In the lab, unstrained PtCoO2 (delafossite, R-3m) shows a highest zone-centre phonon of 728 cm⁻¹ (A1g, highest of Raman-active modes only, Raman scattering). According to PET-MAD-S 1.6 (machine-learned potential), delafossite PtCoO₂ (under biaxial strain of +2.4% in the (0001) plane) (remark: without LO-TO splitting) has a highest optical phonon frequency at Γ of 703 cm^-1. At the optB88-vdW level, CoSi₂ (I4/mcm) (external pressure of 3 GPa) (remark: without LO-TO splitting) shows a highest optical phonon frequency at Γ of 419 cm^-1. According to HSE, CMo2 (P-3m1) (+0.75% biaxial strain in the (10-10) plane) (remark: without LO-TO splitting) has a highest optical phonon frequency at Γ of 632 cm^-1. At the EAM (force field) level, Ta₄W₃Al (Pmmm) (remark: without LO-TO splitting) shows a highest optical phonon frequency at Γ of 282 cm^-1. According to HSE, IrPdO₂ (R3̄m) (remark: without LO-TO splitting) has a highest optical phonon frequency at Γ of 699 cm^-1. Experiment gives CuS (hexagonal covellite, P63/mmc) a highest zone-centre phonon of 471 cm⁻¹ (film, Raman spectroscopy). At the r²SCAN level, CuS (P63mc) (+2.4% biaxial strain in the (0001) plane) (remark: without LO-TO splitting) shows a highest optical phonon frequency at Γ of 323 cm^-1. At the SevenNet-0 (machine-learned potential) level, 2H-BaNiO₃ (-1% uniaxial deformation along [0001]) (remark: without LO-TO splitting) shows a highest optical phonon frequency at Γ of 540 cm^-1. According to WC, CaCu₂In (Fm3̄m) (remark: without LO-TO splitting) has a highest optical phonon frequency at Γ of 232 cm^-1.